DFT results

compound  symmetry  system  functional  atomic volume [Å³/atom]  lab value
zinc-blende carborundum  -  -  r2SCAN+D4  10.3  volume = 10.35 Å³/atom (diffraction)
Hf2CN  R-3m  -1% biaxial strain in the (0001) plane  DFT (PBEsol)  11.6  -
B2 NiGa  Pm-3m  -  DFT (r2SCAN)  11.9  volume = 12.02 Å³/atom (diffraction)
barium copper sulfide (Ba2CuS3)  P-6  at 6 GPa  DFT (PBE)  30.4  -